Calculated properties

At the r²SCAN level, Ba3SiO [Pnma] shows a r²SCAN energy gap without spin-orbit interaction of 0.44 eV. When it is measured, the band gap is 0.62 eV (orthorhombic inverse perovskite, ceramic, 300 K, diffuse reflectance).